Computed values

Calculations on CaSn3O7 (P-1) with HSEsol yield a theoretical band gap Eg of 2.97 eV.

With DFT (r2SCAN), we obtain for cubic Ni17Co16Tm15 (#216) (remark: 4f levels left out) a theoretical band gap Eg of 0.00 eV.

Calculations on chalcopyrite MgSiP2 (start: r²SCAN) with GW (G₀W₀@r2SCAN) yield a theoretical band gap Eg of 2.34 eV. Measurements on it find a band gap of 2.34 eV (chalcopyrite, UV-vis-NIR transmittance).

Calculations on triclinic Ti8Hf3GdO23Cl (#1) with hybrid DFT (HSE06) yield a theoretical band gap Eg of 4.56 eV.

With DFT (r2SCAN), we obtain for ScMnCo (P4mm) a theoretical band gap Eg of 0.00 eV.

With DFT (r2SCAN), we obtain for orthorhombic Sc2ZnCdCs2Se3S3 (#38) a theoretical band gap Eg of 2.12 eV.

Calculations on TlPO4 (Cmcm) (start: r²SCAN) with GW (G₀W₀@r2SCAN) yield a theoretical band gap Eg of 3.23 eV.

Calculations on orthorhombic Al2CuLiS4 (#31) with hybrid DFT (HSE06) yield a theoretical band gap Eg of 3.49 eV.

Calculations on monoclinic TaLaO4 (#15) with hybrid DFT (HSE06) yield a theoretical band gap Eg of 5.66 eV.

With hybrid DFT (HSE06), we obtain for orthorhombic Tm2BaO4 (#63) (remark: 4f levels left out) a theoretical band gap Eg of 4.42 eV.

Calculations on orthorhombic NiHfH3 (#63) with DFT (r2SCAN) yield a theoretical band gap Eg of 0.00 eV.

Calculations on orthorhombic GaPt4Ce (#65) with DFT (r2SCAN) yield a theoretical band gap Eg of 0.00 eV.

With hybrid DFT (HSE06), we obtain for orthorhombic Al3YSrO7 (#35) a theoretical band gap Eg of 5.98 eV.

With hybrid DFT (HSE06), we obtain for rhombohedral Ga4CdSb4Se (#160) a theoretical band gap Eg of 0.80 eV.

With hybrid DFT (HSE06), we obtain for trigonal Mg2Ca3As2Te2 (#164) a theoretical band gap Eg of 2.02 eV.

Calculations on trigonal Sc2AgNaO4 (#164) with hybrid DFT (HSE06) yield a theoretical band gap Eg of 4.21 eV.